Q: What does r2SCAN give for orthorhombic intermetallic KBa3Nd2Zn12 [Imm2]?
A: The volume is 24.9 A^3/atom.

Q: What does r2SCAN give for tetragonal lithium strontium nitride (Li4SrN2) [I4_1/amd]?
A: The volume is 13.8 A^3/atom.

Q: What does r2SCAN give for trigonal thallium yttrium tin sulfide (TlYSnS3) [P3m1]?
A: The volume is 26.2 A^3/atom.

Task: estimate the PBE result for FeCN2 [R-3m].
Answer: volume 10.2 A^3/atom
Experimentally, FeCN2 (P63/mmc) has a volume of 10.87 Å³/atom (293 K, diffraction).

Q: What does r²SCAN+rVV10 give for orthorhombic BiCdO2Cl [Cmcm]?
A: The volume is 17.7 A^3/atom.
In experiments on BiCdO2Cl (P21/m), the volume is 18.65 Å³/atom (293 K, diffraction).

Q: What does r2SCAN give for tetragonal rubidium potassium copper fluoride (RbKCu2F6) [P4/nbm]?
A: The volume is 13.7 A^3/atom.

Q: What does r²SCAN+rVV10 give for orthorhombic thallium beryllium sulfide (Tl2Be3S4) [Ibam]?
A: The volume is 19.0 A^3/atom.

Task: estimate the r2SCAN result for hexagonal Li2V8O5N5 [P-6m2].
Answer: volume 8.3 A^3/atom

Q: What does r²SCAN+U give for orthorhombic cobalt oxide (CoO2) [Cmcm]?
A: The volume is 10.5 A^3/atom.
Measurements on CoO2 (Cm) find a volume of 10.12 Å³/atom (diffraction).

Q: What does HSE06+D3 give for rhombohedral potassium copper gallium germanide (KCuGa2Ge2) [R-3m]?
A: The volume is 21.4 A^3/atom.

Task: estimate the PBE+D3 result for P4O8 [C2/c].
Answer: volume 14.0 A^3/atom

Q: What does r²SCAN+U give for monoclinic nickel rhodium fluoride (NiRhF7) [C2/m]?
A: The volume is 14.9 A^3/atom.

Q: What does r2SCAN give for rhombohedral niobium vanadium oxide (NbV2O7) [R-3m]?
A: The volume is 18.9 A^3/atom.

Task: estimate the r2SCAN result for cubic lithium iridium lead hydride (LiIrPbH6) [F-43m].
Answer: volume 10.8 A^3/atom

Q: What does r²SCAN+rVV10 give for PtPoO4 [P21/c]?
A: The volume is 12.6 A^3/atom.

Q: What does r²SCAN+rVV10 give for TiO2 [Pmmn]?
A: The volume is 11.0 A^3/atom.
In experiments on TiO2 (P42/mnm), the volume is 10.41 Å³/atom (diffraction).

Q: What does r2SCAN give for trigonal rhodium selenide (RhSe2) [P-3m1]?
A: The volume is 19.8 A^3/atom.
When RhSe2 (Pa-3) is measured, the volume is 17.84 Å³/atom (diffraction).

Task: estimate the r²SCAN+rVV10 result for rhombohedral palladium rhenium chloride (PdReCl6) [R-3].
Answer: volume 21.3 A^3/atom

Task: estimate the r2SCAN result for cubic thallium palladium fluoride (TlPdF3) [Pm-3m].
Answer: volume 15.9 A^3/atom

Q: What does r²SCAN+rVV10 give for tetragonal TeOF2 [P4_1]?
A: The volume is 15.7 A^3/atom.
Measurements on TeOF2 (P21) find a volume of 15.07 Å³/atom (diffraction).

Q: What does PBE give for tetragonal cerium palladium arsenide (CePd2As2) [P4/nmm]?
A: The volume is 19.6 A^3/atom.

Q: What does r2SCAN give for tetragonal intermetallic VIrPt2 [P4/mmm]?
A: The volume is 14.4 A^3/atom.

Q: What does r²SCAN+rVV10 give for orthorhombic thallium copper manganese telluride (TlCuMn2Te4) [Imm2]?
A: The volume is 26.2 A^3/atom.

Task: estimate the r2SCAN result for triclinic Cu2AsP3 [P-1].
Answer: volume 16.8 A^3/atom